1. TiMn2O5 in Cmcm, No. 63, element: Mn: PBEsol+U+V (U and V by linear response) highest PBEsol+U+V on-site magnetic moment 3.30 Bohr magnetons
2. PtCa in Pnma, No. 62: r2SCAN meta-GGA shear modulus G 29 GPa, E-modulus 76 GPa
3. TcMo2Ge3Si3 in Cmme, No. 67: r2SCAN meta-GGA E_form -0.3 eV atom⁻¹
4. Ag2CdSiS4 in Pmn21: r2SCAN meta-GGA E_form -0.6 eV atom⁻¹
5. Ca13Li2Ge18N32 in C2, No. 5: HSE06 hybrid DFT calculated electronic band gap 3.1 eV
6. Ba3LiSbO6 in R-3c, No. 167, (01-12) surface plane: r2SCAN meta-GGA valence band maximum below the vacuum level 3.4 eV
7. Rh2NbSn in I4/mmm, (112) surface: RPBE hydrogen adsorption energy calculated with the RPBE functional -0.36 eV
8. B7C2N7 in Cm, No. 8: the study of doping limits (r2SCAN+rVV10, against HSE06's band edges) p-type Fermi level limit above Ev -0.87 eV, E_CBM − E_pin for n-type doping -0.04 eV
9. ReTa7La4Rb4O28 in P1, No. 1: r2SCANh E_form -3.1 eV atom⁻¹
10. Zr2Al4C5 in R-3m: r2SCAN meta-GGA volume per atom 12 Å3/atom; vs lab value: Zr2Al4C5 (R3m): volume 11.86 Å³/atom (diffraction)
11. CdCu2SiS4 in Pc, No. 7: an optimally tuned hybrid (PBE-based) tuned short-range Hartree–Fock exchange fraction 25.3 %, position variance ⟨r²⟩ − ⟨r⟩² of the tuning Wannier function 4.83 Å²
12. GaPt2GeSe8 in P2/m, No. 10: r2SCAN meta-GGA volumetric mass density 7.34 g/cm³, ΔE vs. competing phases 72 meV atom⁻¹, cohesive energy 3.57 eV atom⁻¹, electronic DOS g(EF) 0.35 per eV per atom
13. Pd6TaNa in P4/mmm, No. 123, neutral Na vacancy: r2SCAN meta-GGA energy to create a vacancy of the most electropositive constituent 1.50 eV, change in net magnetic moment per vacancy 0.00 Bohr magnetons
14. CsTlS2O8 in P-3, No. 147, spin-restricted: r2SCAN+U volumetric mass density 4.46 g/cm³
15. InMg2LiF8 in P2/c, No. 13: r2SCAN meta-GGA shear modulus G 44 GPa, E-modulus 112 GPa
16. GaIr in C2/m, No. 12: r2SCAN meta-GGA magnetic moment 0.0 Bohr magnetons per atom